{"compound": "zincblende gallium nitride", "system": "(110)-oriented surface, 8.0 Å thick film", "lab value": "bulk GaN (zincblende, F-43m): band gap 3.3 eV (0 K, direct)", "method": "DFT-PBE", "computed bandgap [eV]": 1.40}
{"compound": "chalcopyrite magnesium silicon phosphide", "lab value": "band gap 2.34 eV (chalcopyrite, UV-vis-NIR transmittance)", "method": "DFT-r2SCAN", "computed bandgap [eV]": 1.62}